Computed values

gallium(III) telluride (Ga$_{2}$Te$_{3}$) (space group Cc); r2SCANh (remark: without LO-TO splitting); highest zone-center phonon 237 cm⁻¹
thortveitite-type indium disilicate; PBE0 (remark: without LO-TO splitting); highest zone-center phonon 1156 cm⁻¹; vs observed: highest zone-centre phonon = 1175 cm⁻¹ (infrared spectroscopy)
cubic cadmium telluride; r2SCAN+rVV10 (remark: without LO-TO splitting); highest zone-center phonon 140 cm⁻¹; vs observed: highest zone-centre phonon = 141 cm⁻¹ (Raman scattering)
chalcopyrite ZnSnAs2 (space group I-42d); r2SCAN (remark: without LO-TO splitting); highest zone-center phonon 236 cm⁻¹
KGdW2O8 (space group C2/c); r2SCAN+U (remark: without LO-TO splitting); highest zone-center phonon 937 cm⁻¹
Sr$_{2}$GaNbO$_{6}$ (space group I4/m); r2SCAN+U (remark: without LO-TO splitting); highest zone-center phonon 834 cm⁻¹
ZnBe2Te3 (space group Cc); HSEsol (remark: without LO-TO splitting); highest zone-center phonon 493 cm⁻¹
Li$_{2}$CdTiO$_{4}$ (space group I$\bar{4}$2m); r2SCANh (remark: without LO-TO splitting); highest zone-center phonon 754 cm⁻¹